{"formula": "fluorite-type PtSn2", "sg": "Fm-3m", "xc": "DFT (PBE)", "average volume per atom [Å^3/atom]": 23, "experimental value": "volume 22.25 Å³/atom (diffraction)"}